DFT results

Within DFT (r2SCAN), La2Au2GeIn (space group P3m1) is found to have a computed band gap E_g of 0.00 eV.

tetragonal Al2AsSb (space group P-4m2) was studied in DFT (PBE), where its computed band gap E_g equals 0.67 eV.

fluorite CdF2 (space group Fm-3m) was studied in GW (G0W0@PBE), where its computed band gap E_g equals 5.70 eV. Experiment gives it a band gap of 8.0 eV (cubic fluorite).

trigonal Hg2MgS3 (space group P3m1) was studied in GW (G0W0@PBE), where its computed band gap E_g equals 0.77 eV.

orthorhombic NbO6Pb2Tl (space group Amm2) was studied in HSE06@PBE, where its computed band gap E_g equals 2.55 eV.

pyrite-type GeO2 was studied in HSE06@PBE, where its computed band gap E_g equals 2.14 eV. Experimentally, GeO2 (rutile, P42/mnm) has a band gap of 4.68 eV (10 K, optical absorption).

trigonal As2Mg4O9 (space group P-3c1) (biaxially strained by -3.6% in the (0001) plane) was studied in HSE06+D3(BJ), where its computed band gap E_g equals 5.29 eV.

ScInN2 (space group P4/mmm) (+2.25% shear strain between [100] and [001]) was studied in DFT (r2SCAN), where its computed band gap E_g equals 0.97 eV.